With r²SCAN, we obtain for SnIBr in Pnma an electron density-of-states effective mass of 1.86 m₀, a smallest principal value of the conduction-band effective mass tensor of 0.30 m₀, a largest principal value of the conduction-band effective mass tensor of 0.86 m₀, an energy separation to the next conduction band at the CBM of 0.18 eV, a density of states effective mass of holes mdh of 1.42 m₀ and an effective hole mass mh* along the direction of smallest mass of 0.78 m₀. Calculations on PbSb₂Te₄ in R3̄m, no. 166 with r²SCAN with spin-orbit coupling yield a signed inversion gap at the r2SCAN level (positive if normal, negative if inverted) of -0.26 eV. Experimentally, LiIO3 (P63) has a highest zone-centre phonon of 848 cm⁻¹ (single crystal, E1 polar mode, Raman). With r²SCAN, we obtain for lithium iodate in P6₃, no. 173 an ω_max(Γ) without LO-TO splitting of 816 1/cm, a dominant Raman peak position (120–400 cm⁻¹ window) of 327 1/cm, a Raman scattering efficiency of the strongest peak in the 120–400 cm⁻¹ range of 240.5 10⁻⁹ per cm and steradian, a total Raman dS/dΩ (non-LO modes, 120–400 cm⁻¹) of 848.5 10⁻⁹ per cm and steradian and a Raman area ratio A_peak/A_total (strongest peak within 120–400 cm⁻¹ over full spectrum) of 13 %. Calculations on CdBe₂Br₆ in Pmm2, no. 25 with r²SCAN+rVV10 yield a static εr of 6.5. Calculations on Rb₄BeP₂ in R3̄m, no. 166 with r²SCAN+rVV10 yield a magnetization M of 0.00 Bohr magnetons per atom. Experimentally, BaSiN2 (Cmce) has an optical gap of 4.1 eV (roughly, at an unstated temperature). Calculations on BaSiN₂ in Cmce, no. 64 with HSE yield a calculated energy band gap of 4.14 eV. Calculations on K₂Li₂(SeO₃)(SeO₄) in P1, no. 1 with r²SCAN yield a magnetization M of 0.00 Bohr magnetons per atom. With GGA-PBEsol, we obtain for NbMoN in P4/nmm an intrinsic resistivity at 300 K of 12.5 μΩ cm.